First-principles data

Calculations on ZrBrCl₂ (Cmcm, no. 63) with r2SCAN+D4 yield an enthalpy of formation of -1.9 eV/atom. With PBEsol, we obtain for Li3Au2Ga3 (P-4m2) a ρ of 8.72 g cm⁻³ and a DOS at the Fermi level of 0.25 per eV per atom. With r2SCAN+rVV10, we obtain for Nb₂PI₂ (P3̄m1, no. 164) a ρ of 6.16 g cm⁻³, a formation energy with respect to competing phases of 166 meV per atom, a cohesion energy of 4.68 eV/atom and a DOS at the Fermi level of 0.66 per eV per atom. With r2SCAN+rVV10, we obtain for Li2ZnGa (P63/mmc) a V/N of 17 A^3/atom. With RPBE, we obtain for CaRh₂P₂ (I4/mmm, no. 139) (compare: structure) a GGA-RPBE atomic volume of 16.22 A^3/atom and a RPBE formation energy of -0.923 eV/atom. With PBEsol, we obtain for Mg₂Ru₂Ge (P4/mbm, no. 127) an enthalpy of formation of -0.2 eV/atom. With G0W0 from r2SCAN (with r2SCAN's spin-orbit coupling added), we obtain for BiF₅ (bismuth pentafluoride) (I4/m, no. 87) a theoretical minimum direct band gap (G0W0+SOC) of 6.11 eV and a theoretical energy of the minimum direct gap above Eg in G₀W₀ with SO coupling of 0.20 eV. Calculations on PbSn2GeS4 (R3m) with r2SCAN yield a magnetic moment per atom of 0.0 μB/atom. With the Bethe-Salpeter equation (on r2SCAN's bands), we obtain for RbSb₄F₁₃ (I4/m, no. 87) a total oscillator strength of the lowest bright exciton of 7.81 per nm³, an exciton singlet–triplet splitting of 1386.2 meV, an oscillator strength f of the lowest-energy bright exciton, maximized over light polarization of 11.7 per nm³, a lowest singlet exciton binding energy from the Bethe–Salpeter equation of 1.625 eV and an energy of the first bright exciton relative to the lowest singlet exciton of 42 meV. Calculations on InCrO₃ (R3c, no. 161) with r2SCAN+U+rVV10 (remark: the magnetic order is undecided) yield a magnetic moment per atom of 0.6 μB/atom. Calculations on YPdGa₂ (Cmcm, no. 63) with r2SCAN yield a magnetic moment per atom of 0.0 μB/atom. Calculations on TlSbP₂Se₆ (P2₁, no. 4) with r2SCAN, of the electrons alone, at long wavelengths yield a n_max − n_min of 0.198 and an optical refractive index of 2.930. Calculations on CsRhCd₄As₂ (P4/mmm, no. 123) with r2SCAN yield a theoretical VBM–CBM gap of 0.0 eV. With r2SCAN, we obtain for ZrIr₂B₂ (P3₁, no. 144) a magnetic moment per atom of 0.0 μB/atom. Calculations on PbGe₃Se₄ (Pm, no. 6) with optB86b-vdW yield a V/N of 25 A^3/atom. Calculations on LiBiSnI6 (P312) with perturbation theory for the dielectric response (r2SCAN) yield an ε∞ (polaron model input) of 7.19. Calculations on Sc₂TiPt₃ (P3̄m1, no. 164) (wavelength: 633, thickness: 10) with PBEsol, from the optical spectrum yield a plasma frequency of the Drude term of 5.10 eV. With DD-RSH-CAM with spin-orbit coupling, we obtain for AgAlSiTe₄ (I4̄, no. 82) an offset of the lowest direct gap above the band gap calculated with DD-RSH-CAM of 0.74 eV. With r2SCAN+rVV10, we obtain for TaSi₂ (tantalum disilicide) (I4/mmm, no. 139) a V/N of 14 A^3/atom. Measurements on TaSi2 (P6422) find a volume of 14.47 Å³/atom (diffraction). With a learned potential, which relaxed it where DFT didn't, we obtain for Ta₅NiH₄ (P4̄m2, no. 115) a MLFF-relaxed volume of 11.08 A^3/atom, a formation energy of the structure optimised solely with a machine-learnt potential of -0.097 eV/atom and an energy above the convex hull after relaxation with a machine-learned potential alone of 123 meV per atom. With r2SCAN+rVV10, we obtain for Na₄Si₃B₃O₁₂Cl (P4̄3n, no. 218) a magnetic moment per atom of 0.0 μB/atom. Calculations on Lu₂S (P3̄m1, no. 164) with r2SCAN yield a ρ of 8.99 g cm⁻³, a formation energy with respect to competing phases of -5 meV per atom, a cohesion energy of 5.25 eV/atom and a DOS at the Fermi level of 0.81 per eV per atom. With r2SCAN, we obtain for LaLuS₃ (Pnma, no. 62) an enthalpy of formation of -2.4 eV/atom. With r2SCAN, we obtain for MAX-phase Hf₂SnN an enthalpy of formation of -1.1 eV/atom.